Computed values

According to r2SCAN, InAuTe2 in P1 has an atomic volume of 32.6 A^3/atom.
According to HSE06, HgNa2Rb2As2 in R-3m has an atomic volume of 36.3 A^3/atom.
According to PBEsol, K2Li2TiTe4 in C222 has an atomic volume of 31.7 A^3/atom.
Experimentally, MgH4O2Cl2 (C2/m) has a volume of 12.65 Å³/atom (298 K, diffraction). At the r2SCAN level, MgH4O2Cl2 in C2/m shows an atomic volume of 12.6 A^3/atom.
According to PET-MAD-S 1.6 (machine-learned potential), Ga4SiGe3P4 in Cm has an atomic volume of 20.9 A^3/atom.
At the PET-OMat-S (machine-learned potential) level, ordered InP0.8As0.2 in I-4 shows an atomic volume of 27.1 A^3/atom.
At the AM05 level, Hg6SSe5 in P3m1 shows an atomic volume of 29.1 A^3/atom.
According to r2SCAN, TaSrP2O8 in C2/m (-2% isotropic strain within the (001) plane) has an atomic volume of 13.3 A^3/atom.